Task: estimate the GGA-PBE result for Nb3Cr2N5 [C2/m] (+1.2% biaxial strain in the (100) plane).
Answer: net magnetization 0.51 μB/atom

Q: What does GGA-PBEsol give for HfTiO4 [P-421m] (+1.2% biaxial strain in the (001) plane)?
A: The a-axis lattice constant is 4.768 Å, the c lattice constant is 6.115 Å, the D_calc is 6.938 g/cm³, the avg. NN distance rNN is 1.969 Å, the distance from oxygen to the closest atom in its first coordination shell is 1.931 Å and the largest O–ligand distance in the first coordination shell is 2.084 Å.
In experiments on unstrained HfTiO4 (Pbcn), the density is 7.21 g/cm³.

Task: estimate the rVV10 result for Ge2Au2Te5 [P-3m1, No. 164] (P-3m1 ordered phase, 29% dissimilar pairs).
Answer: a-axis lattice constant 4.266 Å, c lattice constant 15.51 Å, D_calc 7.994 g/cm³ and avg. NN distance rNN 2.955 Å

Q: What does GGA-PBE give for Sb4Ga3As7 [R3m, No. 160]?
A: The electronic DOS in a window of about ±0.4 eV centered on the Fermi energy is 0.280 states/eV per atom.

Q: What does SevenNet-0 (machine-learned potential) give for NaTl2Bi [Fm-3m, No. 225] (remark: without LO-TO splitting)?
A: The highest-frequency Γ mode without LO–TO splitting is 73 1/cm.

Q: What does DFT-LDA give for C15 CaAl2 [Fd-3m, No. 227]?
A: The electronic DOS in a window of about ±0.2 eV centered on the Fermi energy is 0.482 states/eV per atom.

Q: What does GGA-PBEsol give for WSiC2 [Cm, No. 8] ((001)-plane biaxial strain: -0.8%)?
A: The electronic DOS in a window of about ±0.4 eV centered on the Fermi energy is 0.334 states/eV per atom, the E(ε) − E(0) is 2.629 meV/atom and the direction-averaged in-plane stress σip (positive for tension) is -4.022 GPa.

Task: estimate the DFT-LDA result for BaPbHf2O6 [P4/mmm] (+4.5% shear strain between [110] and [001]).
Answer: effective mass of electrons 0.87 m₀

Q: What does GGA-PBE give for NbP (niobium monophosphide) [I4_1md, No. 109] ((100)-plane biaxial strain: -0.8%)?
A: The volume per atom is 15.8 Å3/atom.

Q: What does GGA-PBE give for a 2D slab of AlI3 (aluminum triiodide)?
A: The conduction band minimum below the vacuum level is 3.80 eV.

Q: What does r²SCAN give for SnSi3C2Ge2 [Pm, No. 6] ((010)-plane biaxial strain: +0.8%)?
A: The largest Sn–ligand distance in the first coordination shell is 2.260 Å and the perpendicular strain ε⊥ along the (010) normal is -0.372 %.

Task: estimate the r2SCAN+rVV10 result for AlVO3 [Pm-3m, No. 221].
Answer: net magnetization 0.40 μB/atom

Task: estimate the HSE06@PBE result for ordered Al0.75Ga0.25N [Pm-3m, No. 221] ((001) plane strained biaxially by +2.25%, remaining dimensions unchanged).
Answer: theoretical minimum vertical band gap 2.764 eV
In experiments on Al0.75Ga0.25N (alloy, wurtzite, P63mc), the band gap is 5.25 eV (film, 300 K, deep-UV photoluminescence).

Q: What does MACE-MPA-0 (machine-learned potential) give for HfZrNb2O8 [Pm]?
A: The polycrystalline shear modulus in the Voigt-Reuss-Hill approximation is 56.31 GPa and the polycrystalline Young's modulus (Hill) is 150.1 GPa.

Task: estimate the HSE06@PBE result for GeSiN2O [Cc, No. 9] ((001)-plane biaxial strain: +1.5%).
Answer: theoretical minimum vertical band gap 5.171 eV

Task: estimate the r2SCAN+D3(BJ) result for a 2D slab of GaS (gallium monosulfide) (lattice fixed to that of GaSe).
Answer: conduction band minimum below the vacuum level 4.29 eV

Task: estimate the PET-OMat-S (machine-learned potential) result for ordered Zr0.5Ti0.5N [R-3m, No. 166] ((0001)-plane biaxial strain: -1%).
Answer: volume per atom 10.8 Å3/atom

Task: estimate the RPBE result for antifluorite disodium sulfide [Fm-3m, No. 225] ((001)-plane biaxial strain: +1.6%).
Answer: E(ε) − E(0) 2.194 meV/atom and direction-averaged in-plane stress σip (positive for tension) 0.866 GPa

Task: estimate the rVV10 result for Ca2TiNbO6 [P4/mmm, No. 123] (remark: doubtful: it includes the strain energy of another functional's geometry).
Answer: enthalpy of formation -3.10 eV/atom

Q: What does GGA-PBEsol give for wurtzite BeSe [P63mc]?
A: The D_calc is 4.312 g/cm³, the avg. NN distance rNN is 2.222 Å, the a-axis lattice constant is 3.620 Å, the c lattice constant is 5.971 Å and the average Se-site bond length (4 nearest neighbors) is 2.224 Å.
When BeSe (sphalerite, F-43m) is measured, the density is 4.315 g/cm³.

Task: estimate the SevenNet-0 (machine-learned potential) result for Ca2CeWS6 [P4/mmm, No. 123].
Answer: enthalpy of formation -1.07 eV/atom

Q: What does PET-MAD-S 1.6 (machine-learned potential) give for TaHf2NbGe4 [Pmmm, No. 47]?
A: The volume per atom is 17.6 Å3/atom.

Q: What does SevenNet-l3i5 (machine-learned potential) give for Ba2ZrTiO6 [Amm2]?
A: The volume per atom is 14.6 Å3/atom.

Q: What does CHGNet 0.3.0+D3(BJ) (machine-learned potential) give for tetragonal perovskite strontium zirconium oxide ((001)-plane biaxial strain: -1.2%)?
A: The volume per atom is 13.8 Å3/atom.
In experiments on unstrained SrZrO3 (Pnma), the volume is 13.79 Å³/atom (diffraction).

Q: What does PBE0@PBE give for HfSn2GeO8 [Pmmm, No. 47] ((100)-plane biaxial strain: -1.6%)?
A: The theoretical minimum vertical band gap is 3.919 eV.

Q: What does DFT-LDA give for α-LiH2N [I-4, No. 82] ([001]–[110] shear strain: +0.75%)?
A: The effective mass of electrons is 0.54 m₀.

Task: estimate the GGA-PBEsol result for BaPbZr2O6 [P4/mmm] (+1% biaxial strain in the (001) plane).
Answer: theoretical band gap 3.12 eV

Q: What does MACE-MPA-0 (machine-learned potential) give for Nb4TaC2N3 [P-6m2]?
A: The polycrystalline shear modulus in the Voigt-Reuss-Hill approximation is 123.3 GPa, the polycrystalline Young's modulus (Hill) is 330.3 GPa, the second-order elastic constant C11 is 540.3 GPa, the second-order elastic constant C12 is 253.9 GPa, the second-order elastic constant C13 is 214.1 GPa and the second-order elastic constant C33 is 637.1 GPa.

Task: estimate the GGA-PBEsol result for CsMn2P2 [I4/mmm, No. 139] ((001)-plane biaxial strain: -0.8%).
Answer: a-axis lattice constant 3.727 Å, c lattice constant 14.57 Å, D_calc 5.001 g/cm³, avg. NN distance rNN 2.510 Å, distance from manganese to the closest atom in its first coordination shell 2.249 Å and largest Mn–ligand distance in the first coordination shell 2.249 Å
As measured, unstrained CsMn2P2 (I4/mmm) has a = 4.074, c = 14.12 Å (10 K, X-ray powder diffraction).

Q: What does MACE-MPA-0 (machine-learned potential) give for Fe6PtNi [P-6m2, No. 187]?
A: The volume per atom is 12.5 Å3/atom.

Q: What does CHGNet 0.3.0+D3(BJ) (machine-learned potential) give for ZnTe (zinc telluride) [P6_222, No. 180]?
A: The volume per atom is 25.5 Å3/atom.
When ZnTe (F-43m) is measured, the volume is 28.08 Å³/atom (diffraction).

Q: What does DFT-LDA give for Sn7GeO8 [Cm] (remark: doubtful: it relaxed to a cell whose proportions differ from the given one's by over 8%)?
A: The effective mass of electrons is 0.28 m₀.